Simulation summary

## Al1 Co2 Ni1 in Fm-3m, -0.8% strain applied along the [111] axis
BEEF-vdW results
magnetic moment per atom: 0.7 μ_B/atom

## Au3 Co3 Sn2 in Pm, uniaxial [010] strain of +2%, laterally clamped
HSE06 results
calculated energy gap: 0.0 eV

## Hf3 S5 Se1 in Cm
r²SCAN+D3(BJ) results
average volume per atom: 23 Å^3/atom

## wurtzite aluminum arsenide in P63mc
GW (G0W0 from PBE) results
calculated energy gap: 2.3 eV
measured: AlAs (F-43m): band gap 2.2 eV (0 K)

## C4 Ge5 Si7 in Pm, -1% strain applied along the [001] axis
optPBE-vdW results
electronic DOS in a window of about ±0.4 eV centered on the Fermi energy: 0.060 states/eV per atom

## YGaB2O6 in R-3
PBEsol results
bulk elastic modulus: 171 GPa

## Pd1 Ru1 Si2 in P4mm
PBEsol results
average volume per atom: 13 Å^3/atom

## In2 N1 Ti6 in P-3m1
PET-OMAD-S (machine-learned potential) results
average volume per atom: 16 Å^3/atom

## Al12 Nb1 Ti1 W2 in Pmmm, +1.5% strain applied along the [100] axis
PBEsol results
average volume per atom: 15 Å^3/atom

## Fe1 Mo1 V6 in P4/mmm
LDA results
electronic DOS in a window of about ±0.2 eV centered on the Fermi energy: 0.991 states/eV per atom

## Cu1 O3 Sn2 in P4mm
r²SCAN+D3(BJ) results
lattice parameter along the a axis: 3.803 angstrom
cell length c: 13.22 angstrom
mass density: 6.060 g/cm³
average distance from each atom to its closest neighbor: 2.078 angstrom
shortest Sn–neighbor distance in the first coordination shell: 2.198 angstrom
d_max from Sn to its first coordination shell: 2.237 angstrom

## Pd3 Pt2 in I4/mmm
AM05 results
electronic DOS in a window of about ±0.2 eV centered on the Fermi energy: 1.941 states/eV per atom

## C4H4TlI3N2 in P-1, +1.5% uniaxial strain along [010]
N12 results
calculated energy gap: 1.8 eV

## C10H10O4S2 in P-1
HSE06+D3 results
average volume per atom: 10 Å^3/atom
measured: volume 10.29 Å³/atom (296 K, diffraction)

## La2 S1 Te2 in R-3m, (0001) biaxial strain, ε = +1.5%
PBE0-1/3 results
calculated energy gap: 2.9 eV

## Ge5Te6 in R-3m
rev-vdW-DF2 results
formation energy: -0.1 eV atom⁻¹

## AlMn in P4/mmm, +2.4% biaxial strain in the (001) plane, other dimensions held
PBEsol results
remark: not the ground state
electronic DOS in a window of about ±0.4 eV centered on the Fermi energy: 1.492 states/eV per atom
largest atomic spin magnetic moment: 1.855 μB
strain energy Es: 14.28 meV/atom
direction-averaged in-plane stress σip (positive for tension): 6.701 GPa
measured: unstrained AlMn (τ, P4/mmm): ordered moment 1.94 μB (for Mn)

## F1 Ir1 S1 in P3m1
rev-vdW-DF2 results
elastic stiffness coefficient c13: 30.30 GPa
elastic stiffness coefficient c33: 43.68 GPa
elastic stiffness coefficient c44: 21.10 GPa
νH: 0.253

## Sc6CuGa2 in P-62m
PBEsol results
remark: doubtful: the average over energy may be far from the value at the Fermi level itself, and can even change the other way
electronic DOS in a window of about ±0.2 eV centered on the Fermi energy: 1.538 states/eV per atom

## Ga2 Pb1 Pt2 in P63/mmc
r²SCAN+rVV10 results
average volume per atom: 19 Å^3/atom

## Mo1 O12 W3 in I4mm
evGW0@r²SCAN results
remark: doubtful
Im(ñ) at 589 nm: 0.030

## Co1 Fe2 Pd1 in Cmmm, biaxially strained by +1.5% in the (001) plane, cell otherwise fixed
PET-OMat-S (machine-learned potential) results
strain energy Es: 6.695 meV/atom
direction-averaged in-plane stress σip (positive for tension): 5.407 GPa

## PbCa3O4 in Pm-3m
PBEsol results
formation energy: -2.5 eV atom⁻¹

## S5 Te3 V3 Zr1 in P3m1
SCAN+rVV10 results
remark: doubtful: it includes the strain energy of another functional's geometry
formation energy: -0.9 eV atom⁻¹